* Na2KPdCl5F (space group Cm): SevenNet-l3i5 (machine-learned potential) wavenumber of the lowest-lying optical phonon at the Brillouin zone centre (negative if imaginary) -40.75 1/cm
* m-GaTe, under uniaxial strain of +3% in the [010] direction: rVV10 wavenumber of the lowest-lying optical phonon at the Brillouin zone centre (negative if imaginary) 38.40 1/cm
* Cu2ZnCl4 (space group No. 121): HSE06 wavenumber of the lowest-lying optical phonon at the Brillouin zone centre (negative if imaginary) 43.92 1/cm
* Cs3SO4F (space group No. 215): SevenNet-l3i5 (machine-learned potential) wavenumber of the lowest-lying optical phonon at the Brillouin zone centre (negative if imaginary) 22.83 1/cm
* HfW (space group No. 227): HISS+SOC wavenumber of the lowest-lying optical phonon at the Brillouin zone centre (negative if imaginary) 101.5 1/cm
* CaBeSi2N4 (space group I-4): r2SCAN wavenumber of the lowest-lying optical phonon at the Brillouin zone centre (negative if imaginary) 166.1 1/cm, mean clamped-ion dielectric constant 4.737, polarization-averaged long-wavelength refractive index 2.176, birefringence n_∥ − n_⊥ relative to the optic axis -0.016
* L12 ZrPt3 (space group No. 221): MACE-MPA-0 (machine-learned potential) wavenumber of the lowest-lying optical phonon at the Brillouin zone centre (negative if imaginary) 110.9 1/cm
* merenskyite (PdTe2), under uniaxial strain of +2% in the [11-20] direction: PBEsol wavenumber of the lowest-lying optical phonon at the Brillouin zone centre (negative if imaginary) 73.23 1/cm
* wurtzite BP (space group P63mc), +2% uniaxial strain along [11-20]: r2SCAN wavenumber of the lowest-lying optical phonon at the Brillouin zone centre (negative if imaginary) 222.7 1/cm, Tr(κ_L)/3 at 300 K 351.1 W/(m·K), basal-plane (⊥ c) lattice thermal conductivity at T = 300 K 367.3 W/(m·K), phonon thermal conductivity along the c-axis at 300 K 318.6 W/(m·K), mean phonon thermal conductivity κ_ph at 300 K, excluding phonon-isotope scattering 378.7 W/(m·K); vs measured: unstrained BP (F-43m): thermal conductivity 490 W/(m K) (295 K, time-domain thermoreflectance); unstrained BP (cubic, F-43m): thermal conductivity 500 W/(m K) (298 K); unstrained BP (zincblende, F-43m): thermal conductivity 4.6 W/(cm K)
* Nb2In (space group No. 139): PBEsol wavenumber of the lowest-lying optical phonon at the Brillouin zone centre (negative if imaginary) 157.7 1/cm, phonon contribution to the basal-plane electrical resistivity at 300 K 25.16 uOhm cm, phonon-limited resistivity along the c axis at 300 K 97.04 uOhm cm, λ_ep 0.464, electronic mean free path at T = 300 K 3.940 nm
* TaVSi2P2 (space group No. 99): r2SCAN wavenumber of the lowest-lying optical phonon at the Brillouin zone centre (negative if imaginary) 121.7 1/cm
* TaInO2 (space group No. 166): PBEsol wavenumber of the lowest-lying optical phonon at the Brillouin zone centre (negative if imaginary) 37.05 1/cm
* Hf3TiIr4 (space group Imm2): MACE-MPA-0 (machine-learned potential) wavenumber of the lowest-lying optical phonon at the Brillouin zone centre (negative if imaginary) 20.67 1/cm
* AgCuIn2 (space group No. 139): PBEsol wavenumber of the lowest-lying optical phonon at the Brillouin zone centre (negative if imaginary) 71.12 1/cm
* In3Ga2P4Sb (space group No. 8): HSE06 wavenumber of the lowest-lying optical phonon at the Brillouin zone centre (negative if imaginary) 60.73 1/cm
* α-HgS: HSE06+D3(BJ) wavenumber of the lowest-lying optical phonon at the Brillouin zone centre (negative if imaginary) 33.02 1/cm